DFT results

crystal & space group & system & functional & remark & result & measured \\
\hline
Al5CuNd3 & P-6 & non-spin-polarized & DFT (r2SCAN) & - & mass density 5.27 g/cm³; DOS at E_F 0.614 per eV per atom & - \\
As2H3Sr2Ti2 & I4/mmm & (0 0 1) surface & r²SCAN+rVV10 & - & vacuum work function 4.65 eV & - \\
AlCu2GaSe4 & I-4 & neutral vacant Se site & r²SCAN+rVV10 & - & total magnetic moment change ΔM upon vacancy formation 0.00 μB & - \\
aluminum monoxycarbide (Al2CO) & Pmc2_1 & - & hybrid DFT (HSE06) & - & computed electronic band gap 3.58 eV & - \\
Si co-doped with Ga (10^20.16 cm⁻³) and Sn (10^20.1 cm⁻³) and grown at 1200 °C & - & - & HSE (25% exact exchange in Si, 33% in Ge) defect energies in mass action & - & log₁₀ of the hole density in cm⁻³ 20.16; supersaturation (μ − μ_sat) 0.0582 eV & - \\
Chevrel phase CaMo6S8 & - & - & DFT (r2SCAN) & - & mass density 5.17 g/cm³; energy relative to competing phases -17 meV per atom; cohesive energy E_c 5.00 eV per atom; DOS at E_F 0.68 per eV per atom & - \\
BiCuO2 & P2_1/m & - & r²SCAN+rVV10 & - & net spin moment 0.00 μB per atom & - \\
2 nm of TiN with Σ5(210) boundaries lined with S & - & - & DFT (PBE) & - & Cu solution energy 1.51 eV; activation energy for copper migration 1.02 eV; γ_GB -0.440 J/m² & - \\
PbCuOBr & P21/m & (10-2) surface & rev-vdW-DF2 & perhaps lowered by a distortion & surface energy γ 0.21 J/m² & - \\
GaAs incorporating 20% GaP and 10^17.23 beryllium atoms per cm³, grown at 650 °C with anion share 0.57 under a hydrogen pressure of 10^−1 bar and subsequently heat-treated at 550 °C & - & - & r²SCAN & - & acceptor depth 0.0240 eV; supersaturation (μ − μ_sat) -1.11 eV & - \\
barium pyrovanadate (Ba2V2O7) & P-1 & - & hybrid DFT (HSE06) & - & computed minimum direct band gap 5.18 eV & band gap 3.09 eV (powder, UV-visible absorption edge) \\
Re2Os2Pt & R-3m & - & DFT (r2SCAN) & - & mass density 21.71 g/cm³; cohesive energy E_c 7.47 eV per atom; DOS at E_F 0.803 per eV per atom & - \\